First-principles data

CuSe3Br (Pmna) was studied in revPBE (remark: it relaxed far from the starting structure), where its G (polycrystalline average) equals 6.45 GPa, its tensile modulus (isotropic) equals 16.6 GPa, its Poisson coefficient ν in the isotropic approximation equals 0.285, its single-crystal elastic constant C11 equals 56.7 GPa, its single-crystal elastic constant C12 equals 7.0 GPa and its single-crystal elastic constant C13 equals 11.1 GPa. RTP (rubidium titanyl phosphate) was studied in vdW-DF-cx, where its G (polycrystalline average) equals 52.5 GPa, its tensile modulus (isotropic) equals 131 GPa, its Poisson coefficient ν in the isotropic approximation equals 0.244, its single-crystal elastic constant C11 equals 159 GPa, its single-crystal elastic constant C12 equals 40.8 GPa and its single-crystal elastic constant C13 equals 46.6 GPa. rock-salt europium selenide (#225) was studied in PBE+D3, where its G (polycrystalline average) equals 35.0 GPa, its tensile modulus (isotropic) equals 84.7 GPa, its Poisson coefficient ν in the isotropic approximation equals 0.209, its single-crystal elastic constant C11 equals 136 GPa, its single-crystal elastic constant C12 equals 5.1 GPa and its single-crystal elastic constant C13 equals 5.1 GPa. As measured, it has a C11 of 116 GPa (cubic, 77 K) and a C12 of 12 GPa (cubic, 77 K). rock-salt titanium carbide was studied in MS2, where its G (polycrystalline average) equals 197 GPa, its tensile modulus (isotropic) equals 475 GPa, its Poisson coefficient ν in the isotropic approximation equals 0.203, its single-crystal elastic constant C11 equals 560 GPa, its single-crystal elastic constant C12 equals 120 GPa and its single-crystal elastic constant C13 equals 120 GPa. Measurements on TiC (Fm-3m) find a shear modulus of 186 GPa (face centered cubic), a Young's modulus of 470 GPa (fcc), a Poisson's ratio of 0.19, a C11 of 513 GPa (halite, single crystal) and a C12 of 113 GPa (NaCl structure). ruthenium dioxide (RuO2) (#205) was studied in PBE+D3, where its G (polycrystalline average) equals 154 GPa, its tensile modulus (isotropic) equals 392 GPa, its Poisson coefficient ν in the isotropic approximation equals 0.276, its single-crystal elastic constant C11 equals 475 GPa, its single-crystal elastic constant C12 equals 200 GPa and its single-crystal elastic constant C13 equals 200 GPa. wurtzite copper hydride was studied in vdW-DF-cx, where its G (polycrystalline average) equals 33.7 GPa, its tensile modulus (isotropic) equals 92.3 GPa, its Poisson coefficient ν in the isotropic approximation equals 0.371, its single-crystal elastic constant C11 equals 165 GPa, its single-crystal elastic constant C12 equals 100 GPa and its single-crystal elastic constant C13 equals 95.9 GPa. Within B3LYP, titanite-type CaO5Si2 is found to have a G (polycrystalline average) of 85.7 GPa, a tensile modulus (isotropic) of 221 GPa, a Poisson coefficient ν in the isotropic approximation of 0.288, a single-crystal elastic constant C11 of 256 GPa, a single-crystal elastic constant C12 of 90.5 GPa and a single-crystal elastic constant C13 of 90.6 GPa. scheelite-type PbWO4 (I41/a) was studied in vdW-DF-cx, where its G (polycrystalline average) equals 26.3 GPa, its tensile modulus (isotropic) equals 70.6 GPa, its Poisson coefficient ν in the isotropic approximation equals 0.341, its single-crystal elastic constant C11 equals 114 GPa, its single-crystal elastic constant C12 equals 71.3 GPa and its single-crystal elastic constant C13 equals 52.2 GPa. Within r2SCAN+rVV10, L12 Cu3Au (Pm-3m) is found to have a G (polycrystalline average) of 55.3 GPa, a tensile modulus (isotropic) of 150 GPa, a Poisson coefficient ν in the isotropic approximation of 0.354, a single-crystal elastic constant C11 of 213 GPa, a single-crystal elastic constant C12 of 149 GPa and a single-crystal elastic constant C13 of 149 GPa. As measured, it has a C11 of 190.7 GPa (single crystal) and a C12 of 138.3 GPa (single crystal). As measured, Cu3Au (fcc, Fm-3m) has a Young's modulus of 114.74 GPa (polycrystal). cubic gallium phosphide was studied in HSEsol, where its G (polycrystalline average) equals 58.6 GPa, its tensile modulus (isotropic) equals 145 GPa, its Poisson coefficient ν in the isotropic approximation equals 0.239, its single-crystal elastic constant C11 equals 148 GPa, its single-crystal elastic constant C12 equals 65.2 GPa and its single-crystal elastic constant C13 equals 65.2 GPa. In the lab, it shows a shear modulus of 56.5 GPa, a Young's modulus of 139 GPa (polycrystal, 298 K), a Poisson's ratio of 0.31 (single crystal), a C11 of 140.5 GPa (cubic) and a C12 of 62.03 GPa (zinc blende, 300 K). manganese aluminate spinel was studied in BEEF-vdW, where its G (polycrystalline average) equals 76.2 GPa, its tensile modulus (isotropic) equals 200 GPa, its Poisson coefficient ν in the isotropic approximation equals 0.311, its single-crystal elastic constant C11 equals 247 GPa, its single-crystal elastic constant C12 equals 141 GPa and its single-crystal elastic constant C13 equals 141 GPa. In the lab, MnAl2O4 (Fd-3m) shows a shear modulus of 88.7 GPa (single crystal, Brillouin scattering), a C11 of 271.3 GPa (single crystal, Brillouin scattering) and a C12 of 164.8 GPa (single crystal, Brillouin scattering). aluminum (Al) (#225) was studied in rVV10, where its G (polycrystalline average) equals 32.0 GPa, its tensile modulus (isotropic) equals 84.7 GPa, its Poisson coefficient ν in the isotropic approximation equals 0.322, its single-crystal elastic constant C11 equals 114 GPa, its single-crystal elastic constant C12 equals 61.8 GPa and its single-crystal elastic constant C13 equals 61.8 GPa. Measurements on Al (Fm-3m) find a shear modulus of 25 GPa (fcc, 298 K), a Young's modulus of 70 GPa (thin rod), a Poisson's ratio of 0.34, a C11 of 107 GPa (single crystal, 300 K) and a C12 of 60.9 GPa (fcc, single crystal). chalcopyrite AgGaSe2 (I-42d) was studied in HSEsol, where its G (polycrystalline average) equals 20.2 GPa, its tensile modulus (isotropic) equals 54.8 GPa, its Poisson coefficient ν in the isotropic approximation equals 0.354, its single-crystal elastic constant C11 equals 83.1 GPa, its single-crystal elastic constant C12 equals 53.9 GPa and its single-crystal elastic constant C13 equals 53.7 GPa. In experiments on it, the C11 is 80.1 GPa (inelastic neutron scattering), the C12 is 51.6 GPa (inelastic neutron scattering) and the C13 is 52.6 GPa (inelastic neutron scattering). Within PBE+D3, scheelite lithium gadolinium fluoride is found to have a G (polycrystalline average) of 30.6 GPa, a tensile modulus (isotropic) of 81.4 GPa, a Poisson coefficient ν in the isotropic approximation of 0.330, a single-crystal elastic constant C11 of 113 GPa, a single-crystal elastic constant C12 of 53.7 GPa and a single-crystal elastic constant C13 of 60.4 GPa. Within B3LYP, L12 NbRh3 is found to have a G (polycrystalline average) of 147 GPa, a tensile modulus (isotropic) of 369 GPa, a Poisson coefficient ν in the isotropic approximation of 0.257, a single-crystal elastic constant C11 of 409 GPa, a single-crystal elastic constant C12 of 176 GPa and a single-crystal elastic constant C13 of 176 GPa. Within PBE+D3, AlB2-type scandium diboride is found to have a G (polycrystalline average) of 209 GPa, a tensile modulus (isotropic) of 466 GPa, a Poisson coefficient ν in the isotropic approximation of 0.115, a single-crystal elastic constant C11 of 523 GPa, a single-crystal elastic constant C12 of 48.2 GPa and a single-crystal elastic constant C13 of 72.7 GPa. Experiment gives it a Young's modulus of 480 GPa (experiment quoted from Levchenko et al.). NaCl-type barium sulfide was studied in HSE06+D3, where its G (polycrystalline average) equals 27.5 GPa, its tensile modulus (isotropic) equals 69.6 GPa, its Poisson coefficient ν in the isotropic approximation equals 0.263, its single-crystal elastic constant C11 equals 114 GPa, its single-crystal elastic constant C12 equals 16.2 GPa and its single-crystal elastic constant C13 equals 16.2 GPa. Within MS2, HfB2O5 (P21/c) is found to have a G (polycrystalline average) of 148 GPa, a tensile modulus (isotropic) of 370 GPa, a Poisson coefficient ν in the isotropic approximation of 0.245, a single-crystal elastic constant C11 of 419 GPa, a single-crystal elastic constant C12 of 149 GPa and a single-crystal elastic constant C13 of 112 GPa. Cu3SbSe4 (I-42m) was studied in rVV10, where its G (polycrystalline average) equals 18.0 GPa, its tensile modulus (isotropic) equals 49.0 GPa, its Poisson coefficient ν in the isotropic approximation equals 0.361, its single-crystal elastic constant C11 equals 74.5 GPa, its single-crystal elastic constant C12 equals 51.2 GPa and its single-crystal elastic constant C13 equals 50.8 GPa. In experiments on it, the shear modulus is 19 GPa (298 K), the Young's modulus is 53 GPa (298 K) and the Poisson's ratio is 0.3 (polycrystal, 96.6% dense, 295 K, from measured sound velocities). Within r2SCANh, hexagonal rhenium diboride is found to have a G (polycrystalline average) of 300 GPa, a tensile modulus (isotropic) of 706 GPa, a Poisson coefficient ν in the isotropic approximation of 0.178, a single-crystal elastic constant C11 of 694 GPa, a single-crystal elastic constant C12 of 170 GPa and a single-crystal elastic constant C13 of 126 GPa. Experimentally, ReB2 (P63/mmc) has a shear modulus of 273 GPa (hexagonal ReB2 type, 295 K, resonant ultrasound spectroscopy), a Young's modulus of 661 GPa (hexagonal ReB2 type, 295 K, resonant ultrasound spectroscopy), a Poisson's ratio of 0.163 (polycrystal, 300 K, resonant ultrasound spectroscopy), a C11 of 674 GPa (hexagonal ReB2 type, 295 K, resonant ultrasound spectroscopy), a C12 of 192 GPa (hexagonal ReB2 type, 295 K, resonant ultrasound spectroscopy) and a C13 of 185 GPa (295 K, resonant ultrasound spectroscopy). CeNiC2 (Amm2) was studied in r2SCAN+D4, where its G (polycrystalline average) equals 87.2 GPa, its tensile modulus (isotropic) equals 218 GPa, its Poisson coefficient ν in the isotropic approximation equals 0.247, its single-crystal elastic constant C11 equals 197 GPa, its single-crystal elastic constant C12 equals 68.2 GPa and its single-crystal elastic constant C13 equals 80.1 GPa. chromium(III) oxychloride (CrOCl) (#59) was studied in PBE0, where its G (polycrystalline average) equals 19.0 GPa, its tensile modulus (isotropic) equals 46.1 GPa, its Poisson coefficient ν in the isotropic approximation equals 0.214, its single-crystal elastic constant C11 equals 171 GPa, its single-crystal elastic constant C12 equals 28.0 GPa and its single-crystal elastic constant C13 equals 1.0 GPa. diamond cubic silicon (#227) was studied in r2SCAN+rVV10, where its G (polycrystalline average) equals 68.2 GPa, its tensile modulus (isotropic) equals 166 GPa, its Poisson coefficient ν in the isotropic approximation equals 0.219, its single-crystal elastic constant C11 equals 168 GPa, its single-crystal elastic constant C12 equals 63.5 GPa and its single-crystal elastic constant C13 equals 63.5 GPa. In the lab, Si (Fd-3m) shows a shear modulus of 65 GPa (single crystal, approximate), a Young's modulus of 160 GPa (diamond), a Poisson's ratio of 0.279, a C11 of 165.8 GPa (cubic, 298 K), a C12 of 63.5 GPa (single crystal, Debye-Sears effect) and a C13 of 63.9 GPa (single crystal, literature standard; sample axes, axes 1 and 2 not cube axes). Within BLYP, dhcp lanthanum (#194) is found to have a G (polycrystalline average) of 13.6 GPa, a tensile modulus (isotropic) of 34.5 GPa, a Poisson coefficient ν in the isotropic approximation of 0.271, a single-crystal elastic constant C11 of 44.3 GPa, a single-crystal elastic constant C12 of 17.3 GPa and a single-crystal elastic constant C13 of 14.2 GPa. Experimentally, it has a shear modulus of 14.3 GPa (α, dhcp), a Young's modulus of 36.6 GPa (α, dhcp) and a Poisson's ratio of 0.28 (α, dhcp).